{"formula": "ordered Sc0.75Al0.25N", "sg": "I4/mmm", "case": "biaxially strained by +0.5% in the (001) plane", "xc": "PET-MAD-S 1.6 (machine-learned potential)", "E(ε) − E(0) [meV atom⁻¹]": 0.707, "avg. in-plane stress (+ = tension) [GPa]": 2.120}
{"formula": "CuAu-I-type platinum manganese", "case": "biaxially strained by +1% in the (001) plane", "xc": "PBE", "total magnetic moment per atom [μ_B/atom]": 0.0}
{"formula": "tetragonal bilayer strontium ruthenate", "xc": "PBE", "average volume per atom [Å3/atom]": 13, "measured": "volume = 12.96 Å³/atom (diffraction)"}
{"formula": "RuNiAl2", "sg": "P4/mmm", "case": "biaxially strained by +1% in the (110) plane", "xc": "PBEsol", "a [Å]": 2.977, "unit-cell parameter c [Å]": 5.733, "theoretical density [g cm⁻³]": 6.985, "mean nearest-neighbor separation [Å]": 2.532, "minimum distance from Ni to its nearest neighbors [Å]": 2.531, "longest Ni–X distance (X = first-shell neighbor) [Å]": 2.977}
{"formula": "stannite copper zinc germanium selenide", "case": "biaxially strained by +3% in the (001) plane", "xc": "PBE+D3(BJ)", "E(ε) − E(0) [meV atom⁻¹]": 8.074, "avg. in-plane stress (+ = tension) [GPa]": 1.920}
{"formula": "IGZO (InGaZnO4)", "sg": "R3m", "case": "[0001] axis strained by -4.5%, remaining dimensions unchanged", "xc": "PBE0", "theoretical E_g [eV]": 4.2, "measured": "unstrained InGaZnO4 (R-3m): band gap = 3.27 eV (powder, optical gap)"}
{"formula": "manganese diboride (MnB2)", "sg": "P6/mmm", "xc": "SCAN", "remark": "not the ground state", "density of electronic states g(E) within roughly 0.2 eV on either side of the Fermi level [states/eV per atom]": 0.377, "⟨v_F⟩ [10⁵ m/s]": 4.255, "spin polarisation of the electronic states near the Fermi level [%]": 5.73, "largest atomic spin magnetic moment [μB]": 2.172, "measured": "ordered moment = 2.6 μB (for Mn, 77 K)"}
{"formula": "MoTe2", "case": "sheet, +3% biaxial strain in its plane", "xc": "PBE", "E(ε) − E(0) [meV atom⁻¹]": 21.25, "mean in-plane 2D stress (positive = tensile) [N/m]": 2.855}
{"formula": "ordered Mg0.5Zn0.5O", "sg": "P4/mmm", "xc": "PBE0@PBE", "theoretical E_g [eV]": 4.2, "measured": "Mg0.5Zn0.5O (alloy): band gap = 4.5 eV (film, metastable solid solution)"}
{"formula": "B3N2P", "sg": "Cm", "case": "uniaxial strain ε = +2.4% along [010]", "xc": "GFN1-xTB (tight binding)", "average volume per atom [Å3/atom]": 8}
{"formula": "ordered Si0.125Ge0.875", "sg": "P3m1", "case": "[0001] axis strained by -4.5%, remaining dimensions unchanged", "xc": "Tersoff (force field)", "E(ε) − E(0) [meV atom⁻¹]": 25.07, "applied uniaxial stress (σ > 0 for tension) [GPa]": -8.241}
{"formula": "Ga3AlN2As2", "sg": "P3m1", "xc": "PET-MAD-S 1.6 (machine-learned potential)", "average volume per atom [Å3/atom]": 17}